orthorhombic In2Cu9Au (space group Cmmm, #65), under an applied pressure of 6 GPa by SevenNet-0 (machine-learned potential) => V/N 13.4 Å³ per atom
tetragonal Sn2HF (space group P-4m2, #115), under an applied pressure of 6 GPa by DFT-PBE => V/N 17.0 Å³ per atom
orthorhombic ordered Zr0.5Ti0.5O2 (space group P2_12_12, #18), -0.5% equibiaxial strain in (010) by DFT-PBE => V/N 11.6 Å³ per atom
rock-salt hafnium(III) nitride (space group Fm-3m, #225), +2.4% equibiaxial strain in (001) by PET-OMat-S (machine-learned potential) => V/N 12.1 Å³ per atom; vs experiment: unstrained HfN (Fm-3m): volume 11.53 Å³/atom (diffraction)
monoclinic MgH4ZnO4 (space group P2/m, #10), -2.4% equibiaxial strain in (100) by PBE+D3(BJ) => V/N 7.7 Å³ per atom
hexagonal ordered W0.25Mo0.75N (space group P-6m2, #187) by PET-MAD-S 1.6 (machine-learned potential) => V/N 10.1 Å³ per atom
tetragonal ordered Mg0.5Zn0.5O (space group P-4m2, #115), +0.5% equibiaxial strain in (001) by rigid-ion Morse (force field) => V/N 11.9 Å³ per atom
Hf2VC3 (space group P-3m1) by SevenNet-l3i5 (machine-learned potential) => V/N 11.4 Å³ per atom
trigonal Mo7TaN8 (space group P3m1, #156) by WC => V/N 10.0 Å³ per atom
cubic caesium hexafluoroaluminate (space group Fm-3m, #225) by DFT-r2SCAN => V/N 19.9 Å³ per atom; vs experiment: volume 20.26 Å³/atom (diffraction)
monoclinic ordered Sn0.5Ge2.5N4 (space group Pm, #6) by PET-MAD-S 1.6 (machine-learned potential) => V/N 13.0 Å³ per atom
Ta5Nb (space group P2/m), +2.4% uniaxial strain along [001] by PET-MAD-S 1.6 (machine-learned potential) => V/N 18.3 Å³ per atom
tetragonal NaNbO3 (space group P4/mbm), -1% biaxial strain in the (110) plane by DFT-PBE => V/N 12.0 Å³ per atom; vs experiment: unstrained NaNbO3 (Pbcm): volume 11.89 Å³/atom (diffraction)
rock-salt indium mononitride (space group Fm-3m, #225) by DFT-r2SCAN => V/N 12.7 Å³ per atom; vs experiment: InN (P63mc): volume 15.39 Å³/atom (diffraction)
wurtzite CuCl (space group P63mc) by DFT-PBE => V/N 20.1 Å³ per atom; vs experiment: volume 21.25 Å³/atom (diffraction)
monoclinic ordered W0.5Mo0.5Te2 (space group Pm, #6), +2% equibiaxial strain in (001) by PBE+D3(BJ) => V/N 24.7 Å³ per atom